Formula & Symmetry & System & Theory & Atomic volume [Å³/atom] & measured \\
\hline
manganese tetrafluoride & #43 & - & r2SCAN+rVV10 & 12 & - \\
NbSiSb & #129 & - & r2SCAN & 18 & - \\
GdPt$_4$In & #216 & - & PBE & 19 & - \\
NiMnS$_2$ & #156 & - & r2SCAN & 16 & - \\
tin tungstate & #5 & - & r2SCAN & 16 & SnWO4 (Pnna): volume = 13.65 Å³/atom (diffraction) \\
KTaN$_2$ & #129 & - & r2SCAN & 17 & - \\
Hf$_2$Zr$_3$CSb$_3$ & #193 & - & r2SCAN & 20 & - \\
KCaCo$_4$As$_4$ & #123 & spin-unpolarized & r2SCAN & 18 & - \\
Sr$_2$YSbO$_6$ & #225 & - & r2SCANh & 14 & - \\
ZrNi$_3$ & #166 & spin-unpolarized & r2SCAN & 13 & ZrNi3 (P63/mmc): volume = 13.13 Å³/atom (diffraction) \\
potassium aurate & #47 & - & r2SCAN+rVV10 & 15 & volume = 15.75 Å³/atom (diffraction) \\
TlBi2Cl7 & P-1 & - & HSEsol & 29 & - \\